Computed values

Q: What does LDA (VWN) give for a film with its surfaces parallel to the (001) planes of Ag₂CuAl₂ (~9 Å thick ({110} of the parent tetragonal lattice), outermost Ag replaced by Pt)?
A: The DOS within ~0.2 eV of E_F is 0.414 states/eV per atom.

Task: estimate the GGA-PBE result for trigonal Ta₂VN₃ (space group P3).
Answer: DOS within ~0.4 eV of E_F 0.192 states/eV per atom

Task: estimate the DFT-LDA result for the (11-20) surface of InAlNSb (space group R3m) (7.7 Å film) (remark: doubtful: the gap is so narrow that the bands may be crossed or inverted).
Answer: theoretical min. direct gap 0.146 eV

Q: What does GGA-PBEsol give for rhombohedral CdSnPAs(112̄0) (space group R3m) (4.2-Å-thick slab)?
A: The surface energy per unit area is 0.38 J m⁻².

Q: What does r²SCAN give for monoclinic aluminium orthophosphate(001) (space group P2₁) (4.5-Å-thick slab)?
A: The conduction band minimum below the vacuum level is 2.31 eV.

Q: What does MACE-MPA-0 (machine-learned potential) give for neutral interstitial oxygen (Oᵢ) in tetragonal HfZr₂TiO₈ (space group P4̄2m) (24-atom host supercell, chemical potentials taken from the elemental phases)?
A: The formation energy E_f is 2.07 eV.

Q: What does GGA-PBE give for monoclinic Ga₂Al₂N₃As(010) (space group Cm) (6.8-Å-thick slab)?
A: The average nearest-neighbor distance is 1.934 Å, the extent of the slab's atomic coordinates along the surface normal is 6.855 Å and the shortest interatomic distance is 1.796 Å.

Q: What does r²SCAN give for a zirconium atom occupying an yttrium lattice site (Zr_Y) (10-fold site) in tetragonal Y₅Ir₃ (space group P4/ncc) (1 in every 20 substituted)?
A: The DOS within ~0.4 eV of E_F is 0.653 states/eV per atom.

Task: estimate the LAK result for the (010) surface of Ga3Al3As3Bi2Sb (space group Cm) (19.2 Å film).
Answer: ionization energy 4.34 eV

Task: estimate the PBE+D4 result for a sheet of In2TeSe (space group R3m) (2 layers) (remark: doubtful).
Answer: ionization energy 5.06 eV

Task: estimate the r²SCAN result for monoclinic yttrium orthoniobate(100) (space group P2₁) (10.4-Å-thick slab) (remark: doubtful: it includes the strain energy of another functional's geometry).
Answer: surface energy per unit area 1.07 J m⁻²

Task: estimate the PET-OMat-S (machine-learned potential) result for orthorhombic TiZrGeSi₃ (space group C222).
Answer: V/N 16.0 Å^3/atom

Q: What does rVV10 give for alpha-molybdenum(III) chloride?
A: The largest local spin magnetic moment μ_spin is 1.261 μB.

Measurements on InGaP2 (alloy, F-43m) find a band gap of 1.9 eV (295 K).
Q: What does HSE give for InGaP2 (space group Cm)?
A: The theoretical largest energy gap near the Fermi level is 1.684 eV and the theoretical energy gap between occupied and unoccupied states is 1.684 eV.

Task: estimate the PBE+D3(BJ) result for a two-dimensional crystal of monoclinic FeVS₂Te₂ (space group Cm) (2 ML).
Answer: DOS within ~0.2 eV of E_F 0.425 states/eV per atom, spin polarization near E_F 0.77 % and largest local spin magnetic moment μ_spin 1.860 μB

Task: estimate the r²SCAN result for Pb substituting for In (next to 1 As and 3 P) in In3Ga2PAs4 (space group Cm) (1 in 9).
Answer: theoretical energy gap between occupied and unoccupied states 0.000 eV